Task: estimate the PBEsol+DMFT result for ScHfCo2 intermetallic in No. 123.
Answer: calculated energy gap 0.0 eV

Q: What does TM give for Mo3Al8 in C2/m?
A: The density of states within about 0.4 eV of the Fermi energy is 0.194 states/eV per atom.

Task: estimate the DFT-PBEsol result for wurtzite-stannite Ag2ZnSiS4.
Answer: heat of formation -0.5 eV/atom

Task: estimate the LAK result for I substituting for Cl in Tl3ClBr2 in C2/m (1 in 5) (remark: doubtful: it includes the strain energy of another functional's geometry).
Answer: energy of substitution 0.8 eV

Task: estimate the r2SCAN-L result for Ga substituting for B in Ta2CrB2 in P4/mbm (1 in 12) (remark: doubtful: it includes the strain energy of another functional's geometry).
Answer: energy of substitution 2.9 eV

Q: What does hybrid DFT (HSE06) give for CuBiO2 in P-1?
A: The calculated widest gap in the density of states around E_F is 2.072 eV and the calculated E_LUMO − E_HOMO is 2.072 eV.

Task: estimate the r2SCAN+D4 result for a Ga-on-Zn substitution (Ga_Zn) (next to 4 S) in Mg2Zn2S3Se in No. 160 (substituted fraction x = 1/8) (remark: doubtful: the moment doesn't fit the electron count, so bands are partly filled on this k-mesh).
Answer: total spin magnetic moment of the cell 0.627 Bohr magnetons and maximum spin magnetic moment on a single atom 0.162 Bohr magnetons

Task: estimate the DFT-PBEsol result for an As-on-P substitution (As_P) in Y2PTe in No. 166 (dopant: As, 25%).
Answer: density of states within about 0.4 eV of the Fermi energy 0.345 states/eV per atom

Q: What does rVV10 give for the (10-10) surface plane of U2Co3Si (uranium cobalt silicide) in No. 194 (4.4 Å thin film)?
A: The work function φ is 3.7 eV.

Q: What does DFT (r2SCAN) give for a Re-on-Ti substitution (Re_Ti) in anti-CdI2-type Ti2O (substituted fraction x = 1/18)?
A: The density of states within about 0.4 eV of the Fermi energy is 0.413 states/eV per atom.

Q: What does r2SCAN+rVV10 give for Y2MnNi4P3 (yttrium manganese nickel phosphide) in No. 115?
A: The density of states within about 0.4 eV of the Fermi energy is 0.547 states/eV per atom, the spin polarisation near the Fermi level is 0.07 % and the maximum spin magnetic moment on a single atom is 3.577 Bohr magnetons.

Task: estimate the PET-OMat-S (machine-learned potential) result for a neutral Rh-site vacancy (V_Rh) (next to 8 Al, 2 Co and 4 Rh) in RuRh3Co2Al6 intermetallic in No. 123 (48-atom supercell, referenced to the pure elements).
Answer: ΔE_f 2.4 eV

Task: estimate the DFT-PBEsol result for the (001) surface plane of BaIn4Ge2 (barium indium germanide) in No. 136 (11.2 Å thin film).
Answer: work function φ 3.8 eV

Task: estimate the vdW-DF2 result for a neutral H-site vacancy (V_H) in Cs3CoH6 (cesium cobalt hydride) in No. 225 (30-atom host supercell).
Answer: total spin magnetic moment of the cell 1 Bohr magnetons and maximum spin magnetic moment on a single atom 0.741 Bohr magnetons

Q: What does hybrid DFT (HSE06) give for the (11-20) surface of CoPt2Ni in R-3m (12.0 Å film)?
A: The total magnetic moment per atom is 0.9 μB/atom.

Q: What does r2SCAN+rVV10 give for a neutral Br-site vacancy (V_Br) in NaO2Br in No. 14 (32-atom host supercell) (remark: doubtful)?
A: The total spin magnetic moment of the cell is 0.500 Bohr magnetons and the maximum spin magnetic moment on a single atom is 0.205 Bohr magnetons.

Task: estimate the DFT-PBEsol result for a neutral Cu interstitial defect (Cu_i) in Ba3In2O5Se in No. 123 (33-atom supercell, referenced to the pure elements).
Answer: ΔE_f 1.8 eV

Q: What does DFT-PBEsol give for Ba4MgZnBi4 intermetallic in No. 23?
A: The mean atomic volume is 37 Å³/atom.

Task: estimate the rev-vdW-DF2 result for MgSn5 in P-62m (remark: doubtful: it includes the strain energy of another functional's geometry).
Answer: heat of formation 0.1 eV/atom

Q: What does DFT (r2SCAN) give for ZrNiGe in Pnma?
A: The lattice constant a is 6.560 Å, the unit-cell parameter b is 3.878 Å, the c lattice constant is 7.331 Å, the ρ_calc is 7.927 g/cm^3, the average nearest-neighbor distance is 2.520 Å and the shortest nearest-neighbor distance is 2.405 Å.
In the lab, ZrNiGe (Pnma) shows a = 6.553, b = 3.883, c = 7.36 Å (quoted from experiment, on the paper's own axes).

Task: estimate the MACE-MPA-0 (machine-learned potential) result for a Br-on-S substitution (Br_S) (site 1 of 2) in 4H-ZnS in No. 186 (substituted fraction x = 1/16).
Answer: energy of substitution 0.4 eV

Task: estimate the MACE-MPA-0 (machine-learned potential) result for VNiGa2 in P4/mmm.
Answer: lowest Γ-point phonon frequency excluding acoustic modes (imaginary reported as negative) 108.0 cm⁻¹

Q: What does HSE06+D3(BJ) give for an isolated sheet of Hf3Te2 (hafnium telluride) in No. 139 (layer count 1)?
A: The work function φ is 4.0 eV.

Q: What does r2SCAN-L give for a Ga-on-Ta substitution (Ga_Ta) in anti-CdI2-type Ta2C (dopant: Ga, 8.33%)?
A: The density of states within about 0.4 eV of the Fermi energy is 0.342 states/eV per atom.